Relaxed structures from a DFT study of N on F's site in CaF2 (Fm-3m)

They can include metastable forms and reference structures, such as a clean host or a free molecule. Learned potentials proposed many of the starting structures, and made any amorphous part.

A periodic cell (Ca20F39N, charge +2), relaxed in r2SCAN with forces of up to 0.24 eV/Å left:
60
Lattice="-2.7192 5.4383 8.1575 8.1575 5.4383 2.7192 -8.1575 5.4383 -2.7192" pbc="T T T"
N -6.939 6.705 -0.377
Ca -2.629 2.69 -0.082
Ca -5.152 5.174 -0.041
Ca -2.825 8.187 -0.027
F -6.794 6.894 1.104
F 3.911 4.121 1.318
F -1.229 4.225 1.315
F 1.339 6.62 1.335
F -4.164 6.792 1.325
F -1.419 6.902 1.346
F 1.415 9.504 1.315
F -3.87 4.018 1.372
F -1.376 9.541 1.369
F -4.096 9.56 1.35
F 1.731 2.579 1.873
Ca -2.75 5.571 2.733
Ca 0.014 8.191 2.711
Ca -5.402 8.253 2.708
Ca -2.691 10.895 2.72
Ca -0.403 2.902 2.84
Ca 2.766 5.534 2.77
F 1.242 4.151 3.945
F 4.141 6.82 4.04
F 6.824 6.857 4.042
F -6.81 9.534 4.005
F 1.426 9.63 4.045
F -4.051 12.273 4.039
F -4.093 6.893 4.071
F -1.341 6.864 4.13
F 1.387 6.882 4.051
F -9.56 9.527 4.065
F -4.04 9.54 4.056
F -1.341 9.524 4.133
F -1.376 12.257 4.133
F -1.529 4.225 4.164
Ca -0.013 5.482 5.439
Ca 2.788 8.197 5.386
Ca -5.412 10.874 5.358
Ca -2.695 8.174 5.485
Ca -0.07 10.839 5.479
Ca -2.818 13.652 5.452
F 1.341 12.264 6.601
F 1.435 6.797 6.697
F -6.688 9.409 6.676
F 1.389 9.547 6.722
F -6.854 12.155 6.717
F -4.043 6.776 6.752
F -4.043 9.558 6.755
F 4.037 9.59 6.773
F -4.186 12.302 6.754
F -1.413 12.27 6.759
F -1.33 6.792 7.017
F -1.334 9.549 7.023
Ca 0.207 8.14 8
Ca 2.696 10.93 8.097
Ca -2.837 11.038 8.054
Ca -0.009 13.575 8.073
Ca -2.795 16.237 8.121
F 3.959 9.542 9.514
F 1.358 12.246 9.453

A periodic cell (Ca20F39N, charge +2), relaxed in r2SCAN with forces of up to 0.21 eV/Å left:
60
Lattice="-2.7192 5.4383 8.1575 8.1575 5.4383 2.7192 -8.1575 5.4383 -2.7192" pbc="T T T"
N -6.835 6.772 -1.164
Ca -2.655 2.703 -0.041
Ca -5.178 5.245 -0.044
Ca -2.797 8.204 0.026
Ca -0.08 10.823 -0.008
F -6.958 6.692 0.327
F 1.327 2.819 1.41
F -3.91 4.057 1.369
F 3.912 4.104 1.362
F -1.276 4.232 1.376
F 1.329 6.615 1.391
F -4.256 6.816 1.372
F -1.438 6.896 1.38
F -1.357 9.547 1.403
F 1.417 9.51 1.369
F -4.078 9.575 1.395
Ca 0.022 8.189 2.746
Ca 2.772 5.515 2.795
Ca -2.77 5.574 2.759
Ca -5.382 8.277 2.764
Ca -2.685 10.89 2.765
Ca -0.433 2.88 2.885
F 1.28 4.011 3.965
F -6.801 9.539 4.046
F 1.377 6.841 4.087
F 4.11 6.827 4.062
F -4.088 6.894 4.122
F -1.338 6.853 4.136
F 6.739 6.865 4.138
F -9.55 9.527 4.113
F -4.023 9.543 4.105
F 1.442 9.646 4.099
F -4.014 12.285 4.073
F -1.517 4.23 4.201
F -1.333 9.515 4.158
F -1.327 12.245 4.219
Ca 2.8 8.199 5.405
Ca -5.369 10.875 5.402
Ca -0.002 5.471 5.464
Ca -2.673 8.166 5.522
Ca -0.07 10.804 5.534
Ca -2.793 13.652 5.504
F 1.349 12.267 6.563
F 1.487 6.765 6.715
F -6.694 9.439 6.709
F -4.047 6.789 6.807
F -4.033 9.544 6.804
F 1.422 9.542 6.765
F 4.055 9.586 6.798
F -6.722 12.2 6.774
F -4.124 12.296 6.803
F -1.391 12.255 6.83
F -1.298 6.791 6.955
F -1.307 9.531 7.03
Ca 0.272 8.103 8.01
Ca 2.707 10.931 8.127
Ca -2.817 11 8.109
Ca 0 13.583 8.109
F 3.956 9.542 9.533
F 1.355 12.244 9.464

A periodic cell (Ca20F39N, charge +1, atomic moments summing to 0.7 μB), relaxed in r2SCAN with forces of up to 0.33 eV/Å left:
60
Lattice="-2.7192 5.4383 8.1575 8.1575 5.4383 2.7192 -8.1575 5.4383 -2.7192" pbc="T T T"
F -4.062 6.749 -1.354
N -6.801 6.798 -0.87
Ca -2.691 2.656 -0.038
Ca -5.228 5.196 -0.04
Ca -0.024 5.472 0.002
Ca -2.745 8.145 0.021
Ca -0.041 10.797 0.003
F -6.797 6.805 0.614
F -1.451 4.182 1.307
F 1.401 9.469 1.338
F -4.012 3.982 1.397
F 1.327 4.112 1.356
F 4.08 4.069 1.382
F -4.191 6.764 1.379
F -1.402 6.833 1.408
F 1.348 6.804 1.363
F -4.066 9.529 1.37
F -1.357 9.516 1.379
Ca -0.215 2.964 2.694
Ca 2.706 5.436 2.718
Ca 0.008 8.158 2.741
Ca -2.688 10.902 2.72
Ca -2.777 5.501 2.752
Ca -5.372 8.25 2.752
F 4.083 6.773 4.045
F 1.316 4.025 4.107
F -1.448 4.185 4.123
F -4.095 6.847 4.111
F 1.36 6.794 4.093
F 6.807 6.824 4.074
F -9.523 9.5 4.076
F -6.777 9.536 4.087
F -4.036 9.542 4.094
F -1.365 9.518 4.085
F 1.393 9.583 4.095
F -4.037 12.248 4.068
F -1.269 12.291 4.093
F -1.354 6.829 4.167
Ca 2.729 8.142 5.448
Ca -5.394 10.886 5.43
Ca -2.729 13.601 5.442
Ca -0.001 5.462 5.493
Ca -2.712 8.148 5.492
Ca -0.066 10.81 5.455
F 1.354 12.244 6.537
F -6.707 9.411 6.726
F -4.064 6.747 6.796
F 1.378 6.819 6.816
F -4.054 9.51 6.801
F -1.352 9.496 6.824
F 1.34 9.523 6.813
F 4.048 9.529 6.802
F -4.085 12.249 6.811
F -1.372 12.208 6.793
F -1.346 6.781 7.025
Ca 2.718 10.869 8.133
Ca 0.005 13.555 8.096
Ca 0.05 8.194 8.188
F 1.345 12.196 9.429
F 4.056 9.496 9.523
